Computed values

When AgIn2Bi (P4/mmm) is calculated with DFT-LDA (remark: doubtful), the N(E) within ~0.2 eV of EF is 0.442 states/eV per atom and the mean carrier speed at the Fermi energy is 9.416 10⁵ m/s.
When matlockite-type BaFCl (P4/nmm) (pressure: 0.5 GPa) is calculated with r2SCAN meta-GGA, the hole conductivity effective mass (directional harmonic mean) is 1.572 mₑ and the melting temperature Tm is 1268 K. Experimentally, BaFCl (PbFCl type, P4/nmm) at ambient pressure has a melting point of 1281 K.
When cubic KZnF3 (-1.5% [001] uniaxial strain) is calculated with DFT (PBEsol), the electron effective mass is 0.44 mₑ.
We ran DFT (PBE) on NbTa2O6 (P-3m1) (-1.2% (0001) biaxial strain) and found that its mean atomic volume is 10 Å^3/atom.
When Fe2Pt3PdNi2 (Pmm2) is calculated with EAM (force field), the Voigt–Reuss–Hill shear modulus is 55.48 GPa, the VRH-averaged elastic modulus E is 152.6 GPa, the VRH Poisson's ratio is 0.375, the longitudinal sound velocity vl (polycrystalline) is 4.314 km s⁻¹, the aggregate shear-wave velocity VS is 1.927 km s⁻¹ and the Debye temperature (elastic) is 276.8 K.
We ran PET-OMat-S (machine-learned potential) on SiGe (R3m) and found that its mean atomic volume is 22 Å^3/atom.
We ran HSE06@PBE on MgZn3Te4 (I-42m) (+1.6% uniaxial strain along [110], other dimensions held) and found that its calculated minimum direct band gap is 2.199 eV. Experiment gives unstrained MgZn3Te4 (alloy, F-43m) a band gap of 2.4 eV (UV-vis-NIR transmittance).
When InAlPSb (R3m) (ε = +2% along [11-20], all other strain components zero) is calculated with DFT (PBE), the lowest ω_opt(Γ) (< 0 if imaginary) is 52.23 cm^-1.
When Sc2CdS4 (I-42d) is calculated with DFT (PBE), the formation energy is -1.5 eV/atom.
We ran PET-OMat-S (machine-learned potential) on K5AgS3 (P-62m) (+1.5% (0001) biaxial strain) and found that its mean atomic volume is 35 Å^3/atom.
We ran PW91 on a sheet of Bi2Sb4Te9 and found that its electron effective mass is 0.10 mₑ.
We ran DFT (PBE) on NbZrCrN3 (I4mm) (+1% (001) biaxial strain) (remark: doubtful: differences from other cells or methods may come from unequal k-meshes, smearings or other settings) and found that its largest atomic spin magnetic moment is 2.222 μB.
We ran MS2 on GaP (P63/mmc) and found that its calculated band gap is 0.0 eV. In the lab, GaP (phase not stated) shows a band gap of 2.25 eV (300 K, thermal band gap).
When tetragonal perovskite PbTiO3 (-2.4% (110) biaxial strain) is calculated with PET-MAD-S 1.6 (machine-learned potential) (remark: doubtful: it relaxed to a cell whose proportions differ from the given one's by over 8%), the strain-induced change in total energy is 8.945 meV/atom and the average in-plane normal stress (+ tensile, − compressive) is -4.753 GPa.
We ran PET-OMat-S (machine-learned potential) on YbMg2Sb2 (P-3m1) (remark: doubtful: it relaxed to a cell whose proportions differ from the given one's by over 8%; without LO-TO splitting) and found that its highest phonon wavenumber at q = 0 (without LO–TO splitting) is 222 cm^-1.
We ran DFT (PBEsol) on rock-salt GaAs (Fm-3m) and found that its mean atomic volume is 19 Å^3/atom. When GaAs (F-43m) is measured, the volume is 22.59 Å³/atom (diffraction).